Calculated properties

With GW (G₀W₀@PBE), we obtain for SrTiO3 [P4mm] a computed smallest direct gap of 3.886 eV. In experiments on SrTiO3 (cubic perovskite), the smallest direct gap is 3.75 eV (298 K, Gamma-Gamma). With GFN1-xTB (tight binding), we obtain for rock-salt PbSe [Fm-3m] a volume of 26.0 Å³/atom. Experiment gives it a volume of 28.45 Å³/atom (120 K, diffraction). With r²SCAN, we obtain for tetragonal Ca3LaGe8 [No. 115] a density of states within about 0.4 eV of the Fermi level of 0.293 states/eV per atom. Calculations on Li2Ag4Se3 [P-3m1] with PBE+D3(BJ) yield a volume of 18.7 Å³/atom. Calculations on monoclinic HfTi2Nb3N6 [No. 12] (uniaxial strain ∥ [001]: +2%) with GGA-PBEsol yield a computed band gap of 0.00 eV. Calculations on monoclinic PdNi3Ge4 [No. 6] with revPBE yield a volume of 14.9 Å³/atom. With r²SCAN, we obtain for fct CoPt a net moment of 1.22 μB/atom. When it is measured, the net moment is 1.2 μB/atom. With r²SCAN, we obtain for tetragonal Pb3CdTe4 [No. 139] a density of states within about 0.4 eV of the Fermi level of 0.199 states/eV per atom and an energy relative to the Imma order of 5.508 meV/atom. With PET-MAD-S 1.6 (machine-learned potential), we obtain for monoclinic NbMo3N4 [No. 10] a shear modulus (Hill average) of 173.5 GPa, a Young's modulus (Hill average) of 433.3 GPa, a Poisson's ratio (Hill average) of 0.249, a longitudinal speed of sound in a polycrystal of 7.645 km/s, a transverse speed of sound in a polycrystal of 4.420 km/s and an elastic Debye temperature of 673.4 K. With GGA-PBE, we obtain for LaSc2S4I [P4/mmm] (-2% uniaxial strain along [100]) a computed band gap of 0.76 eV. Calculations on trigonal MgZn5Se3Te3 [No. 156] with GGA-PBEsol yield a hole mass (harmonic mean over directions) of 0.241 m_e. Calculations on hexagonal WMoS4 [No. 187] (under biaxial strain of +1.5% in the (0001) plane) with DFT-LDA yield a computed smallest direct gap of 1.387 eV. Measurements on unstrained WMoS4 (alloy, P63/mmc) find a smallest direct gap of 1.85 eV (photoluminescence). Calculations on La2NiSnO6 [P4/mmm] (on the lattice of La2NiGeO6) with GGA-PBEsol (remark: doubtful) yield a largest spin moment on one atom of 0.403 μB. Calculations on rhombohedral Pd4GeSi3 [No. 146] (lattice fixed to that of Co4GeSi3) with GGA-PBEsol yield a density of states within about 0.2 eV of the Fermi level of 0.258 states/eV per atom. With PBE0@PBE, we obtain for monoclinic SiCO4 [No. 9] a computed smallest direct gap of 9.717 eV. With HSE, we obtain for monoclinic VSnS4 [No. 10] (lattice fixed to that of VSnSe4) a net moment of 0.00 μB/atom. With PW91, we obtain for cubic Li3Ga [No. 225] (remark: doubtful) a mean Fermi velocity of 8.059 10⁵ m/s. Calculations on cubic perovskite CaTiO3 (at a pressure of 8 GPa) with r²SCAN yield a volume of 11.1 Å³/atom. In the lab, CaTiO3 (Pnma) at ambient pressure shows a volume of 11.18 Å³/atom (diffraction). With SevenNet-0 (machine-learned potential), we obtain for orthorhombic KLaTi2O6 [No. 25] a volume of 12.4 Å³/atom. With MACE-MPA-0 (machine-learned potential), we obtain for rhombohedral Zn2SnGeO6 [No. 146] (under biaxial strain of +1.6% in the (0001) plane) an energy relative to the unstrained cell of 6.196 meV/atom and a mean in-plane stress, positive in tension of 5.648 GPa. Calculations on monoclinic CoNiGeSi [No. 4] (under biaxial strain of +1.6% in the (001) plane) with SevenNet-l3i5 (machine-learned potential) yield a volume of 12.1 Å³/atom. With r²SCAN, we obtain for trigonal Ga3N2Sb [No. 156] (lattice fixed to that of Ga3N2As) a computed band gap of 0.00 eV. With PBE+D3(BJ), we obtain for trigonal SnPbS4 [No. 156] a volume of 23.0 Å³/atom. Calculations on trigonal ScGaN2 [No. 156] (lattice fixed to that of ScAlN2) with r²SCAN yield a computed band gap of 2.85 eV.